DFT-r2SCAN predicts that GaIn2TlO5 (space group P6_3/mmc) has a volume of 13.2 Å³/atom.
DFT-r2SCAN predicts that Rh7Mg4As6 (space group Im-3m) has a volume of 15.5 Å³/atom. Experiment gives Rh7Mg4As6 (Im-3m) a volume of 15.43 Å³/atom (diffraction).